EuV2Al20 (Fd-3m): calculated and measured properties

Volume: calculated: DFT (r2SCAN) 16.34 Å³/atom | measured: 16.85 Å³/atom (diffraction)